Calculated properties

Hf2Co12P7 [P-6] by SevenNet-0 (machine-learned potential) => softest optical mode frequency at q = 0 (negative if unstable) -59.03 cm^-1
chromium sulfur bromide (CrSBr) [Pmmn], ↑↓↑↓ spin stacking of (110) planes by optB88-vdW => magnetic moment 0.00 Bohr magnetons per atom; vs observed: CrSBr (orthorhombic layered van der Waals, Pmmn): saturation moment per atom = 0.9167 μB (single crystal, in a saturating field, magnetization)
ordered Zr0.5Ti0.5N [R-3m], -1.6% isotropic strain within the (0001) plane by SevenNet-l3i5 (machine-learned potential) => atomic volume 10.8 Å³ per atom
TiV3O8 [Cmmm] by CHGNet 0.3.0 (machine-learned potential) => atomic volume 10.4 Å³ per atom
lead selenite (PbSeO3) [P21/m] by PBE0@PBE => theoretical minimum direct band gap 4.678 eV; vs observed: band gap = 3.17 eV
LaYAl2O6 [I-42m], pressurized to 1.5 GPa by MACE-MPA-0 (machine-learned potential) => atomic volume 10.7 Å³ per atom
ZrSnSe4 [P-4m2], pressurized to 3 GPa by DFT-PBE => atomic volume 24.6 Å³ per atom
PbZrO2Se [P4/mmm], pressurized to 5 GPa by DFT-PBEsol => hole conductivity effective mass (directional harmonic mean) 0.169 m_e
TaC [P63/mmc] by DFT-PBEsol => atomic volume 12.9 Å³ per atom; vs observed: TaC (Fm-3m): volume = 11.04 Å³/atom (diffraction)
CSi2 [P3m1] by DFT (r2SCAN) => formation energy 0.54 eV atom⁻¹
In2PAs [R3m] by PET-OMat-S (machine-learned potential) => bulk modulus K 53 GPa
disilicon dinitride oxide (Si2N2O) [Cmc21], ε_[001] = +1%, uniaxial by PET-OMAD-S+D3(BJ) (machine-learned potential) => atomic volume 11.8 Å³ per atom; vs observed: unstrained Si2N2O (Cmc21): volume = 11.76 Å³/atom (diffraction)